Calculated properties

With r2SCAN, we obtain for Ti5Sn2Si (space group I4/mcm) a mean atomic volume of 17.4 Å^3/atom.

Calculations on Tl2AgCuTe2 (space group Pmc21) with r2SCAN+rVV10 yield a mean atomic volume of 25.8 Å^3/atom.

Calculations on Mg6SiSb2Te (space group P-4m2) with PBE yield a mean atomic volume of 28.2 Å^3/atom.

Calculations on MgSn2F6 (space group P2_1/c) with r2SCAN yield a mean atomic volume of 17.4 Å^3/atom.

Calculations on FeRe2O6 (space group P4_2/mnm) with r2SCAN yield a mean atomic volume of 10.5 Å^3/atom.

With HSE06, we obtain for Ba4AsF11 (space group I4) a mean atomic volume of 17.4 Å^3/atom.

Calculations on KBa2GdSe4 (space group Cmcm) with r2SCAN+rVV10 yield a mean atomic volume of 33.3 Å^3/atom.

With r2SCAN+rVV10, we obtain for K3Na2Se4I (space group R-3m) a mean atomic volume of 32.3 Å^3/atom.

With PBE, we obtain for TlCr5Te2Se6 (space group C2/m) a mean atomic volume of 23.0 Å^3/atom.

Calculations on CoSbTe (space group Pmn2_1) with r2SCAN+rVV10 yield a mean atomic volume of 20.6 Å^3/atom.

With r2SCAN+rVV10, we obtain for alpha-lithium aluminate a mean atomic volume of 7.9 Å^3/atom. Measurements on LiAlO2 (P41212) find a volume of 10.43 Å³/atom (345 K, diffraction).

With rev-vdW-DF2, we obtain for ordered Sn0.5Ge0.5Te (space group R3m) a mean atomic volume of 30.0 Å^3/atom.